First-principles data

We ran r2SCAN+rVV10 on C2H8CdN2O4Te2 (P21/c) (at 8 GPa) and found that its atomic volume is 10.6 Å^3/atom.
When Zr2AuIn3 (#166) is calculated with vdW-DF-cx, the atomic volume is 21.0 Å^3/atom.
We ran PET-MAD-S 1.6 (machine-learned potential) on TaNbWMo (#129) and found that its atomic volume is 16.9 Å^3/atom.
When fcc argon (#225) (at 4 gigapascals) is calculated with r2SCAN+rVV10, the atomic volume is 25.3 Å^3/atom.
We ran GGA-PBEsol on Nb4CoPt3Al4 (Pm) (-1.6% uniaxial strain along [010]) and found that its atomic volume is 15.2 Å^3/atom.
When InGa2B3As6 (#156) is calculated with AM05, the atomic volume is 19.1 Å^3/atom.
Experiment gives unstrained KGdTe2 (R-3m) a volume of 35.66 Å³/atom (diffraction). When KGdTe2 (R-3m) (+0.5% uniaxial strain along [1-100]) is calculated with GGA-PBEsol, the atomic volume is 34.9 Å^3/atom.
We ran GGA-PBEsol on BeMn4Se3Te2 (#44) (remark: not the ground state) and found that its atomic volume is 24.9 Å^3/atom.